First-principles data

| Compound | Symmetry | observed | Theory | Result |
|---|---|---|---|---|
| MgZnHgTe3 | Imm2, No. 44 | - | LDA | theoretical band gap 0.60 eV |
| theta-tantalum(III) nitride | - | a = 2.94, c = 2.89 Å (single crystal, single-crystal XRD); TaN (phase not stated): density 14.4 g/cm³ | PBEsol | lattice constant a 2.924 Å; lattice constant c 2.871 Å; density 15.23 g/cm³; mean distance to the nearest neighbour 2.216 Å; shortest distance from Ta to its first shell of neighbours 2.216 Å; longest distance from Ta to its first shell of neighbours 2.216 Å |